How well do first-principles methods describe PbBi2Te4 (R-3m)?

Density. Calculations give 8.28 g/cm³ with HSE06+D3. Experiment gives 7.93 g/cm³ (trigonal, X-ray density) and 7.92 g/cm³ (trigonal).

Formation energy. Calculations give -0.307 eV/atom with HSE06+D3. Measurements give -150 kJ/mol, or -0.222 eV/atom (formation enthalpy).

Band gap. Calculations give 0.77 eV with HSE06+D3. Measurements give 0.23 eV (an indirect gap, at 17 K, by angle-resolved photoemission, on a single crystal).